Simulation summary

When ThNiSi [I41md] is calculated with r2SCAN, the ρ(300 K) is 79 μΩ·cm.
When Fe4Zn5 [I4/mmm] is calculated with PBEsol, the ρ(300 K) is 11 μΩ·cm.
When TbPtSn [Pnma] is calculated with r2SCAN, the ρ(300 K) is 39 μΩ·cm.
We ran PBEsol on Ta3Si [P42/n] and found that its ρ(300 K) is 130 μΩ·cm.
We ran r2SCAN on BiIn3Te2 [I4/mmm] and found that its ρ(300 K) is 24 μΩ·cm.
When B2 ScAl is calculated with r2SCAN, the ρ(300 K) is 15 μΩ·cm.
When LaIr3B2 [P6/mmm] is calculated with r2SCAN, the ρ(300 K) is 51 μΩ·cm.
We ran r2SCAN on DyNiIn2 [Cmcm] and found that its ρ(300 K) is 24 μΩ·cm.
We ran PBEsol+SOC on dihafnium silicide [I4/mcm] and found that its ρ(300 K) is 24 μΩ·cm.
When NiPt3 [P4/mmm] is calculated with PBEsol, the ρ(300 K) is 8 μΩ·cm.
We ran r2SCAN on LaAg2Si2 [I4/mmm] and found that its ρ(300 K) is 15 μΩ·cm.
When ZrTa3C4 [Pm-3m] is calculated with r2SCAN, the ρ(300 K) is 21 μΩ·cm.
We ran r2SCAN on La2NiPt3Si4 [P-4m2] and found that its ρ(300 K) is 50 μΩ·cm.
When GdRh3C [Pm-3m] is calculated with PBEsol, the ρ(300 K) is 22 μΩ·cm. Experimentally, GdRh3C (Pm-3m) has a resistivity of 180 μΩ cm (polycrystal, 295 K).
We ran PBEsol+SOC on Ag2Au3 [I4/mmm] and found that its ρ(300 K) is 3 μΩ·cm.
We ran r2SCAN on NdPtAl [Pnma] and found that its ρ(300 K) is 62 μΩ·cm.
When Cu3Au-type Zr3In is calculated with r2SCAN, the ρ(300 K) is 35 μΩ·cm.
When Hf3In [Pm-3m] is calculated with PBEsol+SOC, the ρ(300 K) is 31 μΩ·cm.
We ran PBEsol+SOC on TiTa3C4 [Pm-3m] and found that its ρ(300 K) is 15 μΩ·cm.
When MgPdSn [F-43m] is calculated with PBEsol+SOC, the ρ(300 K) is 7 μΩ·cm.
We ran PBEsol+SOC on LaPtIn [P-62m] and found that its ρ(300 K) is 66 μΩ·cm.
We ran r2SCAN on Nb4AlC3 MAX phase and found that its ρ(300 K) is 42 μΩ·cm. Measurements on it find a resistivity of 44 μΩ cm (273 K).
When Rh2P [Fm-3m] is calculated with r2SCAN, the ρ(300 K) is 4 μΩ·cm.
When half-Heusler MgNiSb is calculated with PBEsol+SOC, the ρ(300 K) is 8 μΩ·cm.